Computed values

* NiAs-type TiSb (P63/mmc, hexagonal), on the lattice of PtSb: LAK (remark: doubtful) density of states within about 0.2 eV of the Fermi energy 0.575 states/eV per atom
* CsCl-type CoSi (Pm-3m, cubic): PBEsol density of states within about 0.2 eV of the Fermi energy 0.895 states/eV per atom, average Fermi velocity 2.546 10⁵ m/s, DOS spin polarization near E_F -52.33 %, largest local magnetic moment (spin contribution) 0.476 Bohr magnetons, E − E(P213) 204.5 meV per atom
* monoclinic MgZnSi2O6 (Cm, monoclinic), on the lattice of MgZnGe2O6: PBEsol calculated E_g 3.1 eV
* WMoCuAl5 (P4/mmm), +1.5% biaxial strain in the (110) plane: SevenNet-l3i5 (machine-learned potential) volume 15 A^3/atom
* trigonal MgHgZnS3 (P3m1, trigonal): r2SCAN+D3(BJ) calculated E_g 1.4 eV
* orthorhombic W2MoSi6 (C222, orthorhombic), -0.5% biaxial strain in the (001) plane: PET-OMAD-S+D3(BJ) (machine-learned potential) minimum optical phonon frequency ω_min at the Γ point (imaginary modes negative) 152.2 1/cm
* Ga3Ge2 (R-3m), on the lattice of Sn3Ge2: rVV10 (remark: doubtful: a control may not isolate what it is meant to, or may not be quite as described) avg. NN distance r_NN 2.924 Å, ⟨d⟩ from the Ga site to its 12 NNs 3.425 Å
* monoclinic ZrPt7Si8 (Pm, monoclinic): PBEsol formation enthalpy -0.7 eV per atom
* Si4GeSn3 (Cmm2), +1.6% biaxial strain in the (001) plane: revTPSS volume 26 A^3/atom
* Na2ZnNbO4 (P-6m2): SevenNet-l3i5 (machine-learned potential) isotropic shear modulus μ (Hill approximation) 15.43 GPa, Hill-averaged Young's modulus 42.76 GPa, elastic tensor component C11 134.9 GPa, elastic tensor component C12 122.6 GPa, elastic tensor component C13 32.63 GPa, elastic tensor component C33 50.44 GPa
* cubic antiperovskite Ca3SbN, +2% uniaxial strain along [110], other dimensions held: PBE ΔE vs. the undeformed cell 3.487 meV per atom, stress along the uniaxial loading direction (positive for tension) 2.346 GPa
* hexagonal Ag2Bi (P6/mmm, hexagonal): LDA (remark: doubtful) density of states within about 0.2 eV of the Fermi energy 0.418 states/eV per atom
* w-BN (P63mc), +1% biaxial strain in the (10-10) plane: PET-OMat-S (machine-learned potential) (remark: without LO-TO splitting) highest-frequency Γ mode without LO–TO splitting 1097 1/cm; vs measured: unstrained BN (hexagonal, AA' stacking, P63/mmc): highest zone-centre phonon = 1367 cm⁻¹ (infrared spectroscopy)
* RbAu3Se2 (P-3m1), +0.75% uniaxial strain along [0001]: GW (G0W0 from PBE) calculated E_g 2.3 eV
* monoclinic HfGe4SiN8 (C2/m, monoclinic): PBEsol CBM effective mass 0.22 m_e
* K2S3 (Cmc21), +1.5% biaxial strain in the (001) plane: PBEsol ΔE vs. the undeformed cell 1.465 meV per atom, average in-plane normal stress (+ tensile, − compressive) 0.586 GPa
* tetragonal Ce2BiAlO6 (P4/mmm, tetragonal): PBEsol theoretical density 7.518 g/cm^3, avg. NN distance r_NN 2.113 Å, unit-cell edge length a 5.692 Å, c-axis lattice parameter 4.173 Å, ⟨d⟩ from the Bi site to its 6 NNs 2.155 Å
* Zn3SSe2 (P3m1): PBEsol unit-cell edge length a 3.921 Å, c-axis lattice parameter 9.610 Å, theoretical density 5.011 g/cm^3, avg. NN distance r_NN 2.378 Å, shortest Zn–X distance (X in the first shell) 2.320 Å, longest Zn–X distance (X = first-shell neighbor) 2.444 Å
* trigonal Sn4SiSe10 (P-3m1, trigonal): PBE+D3(BJ) (remark: doubtful: the gap is so narrow that the bands may be inverted) hole effective mass m_h* harmonically averaged over directions 0.701 m_e
* Ni6Ge2P (P-62m), +1% biaxial strain in the (0001) plane: PBEsol volume 11 A^3/atom
* monoclinic AuCuPd (P2/m, monoclinic): PBEsol DOS(E_F) 0.331 states/eV per atom
* zincblende BeO, +0.8% biaxial strain in the (111) plane: WC ΔE vs. the undeformed cell 1.417 meV per atom, average in-plane normal stress (+ tensile, − compressive) 4.241 GPa
* trigonal ZrHf2S6 (P-3m1, trigonal): rev-vdW-DF2 theoretical density 5.310 g/cm^3, avg. NN distance r_NN 2.555 Å, unit-cell edge length a 3.634 Å, c-axis lattice parameter 17.51 Å, ⟨d⟩ from the Hf site to its 6 NNs 2.550 Å
* Pt7Ni (P2/m): MACE-MPA-0 (machine-learned potential) formation enthalpy 0.0 eV per atom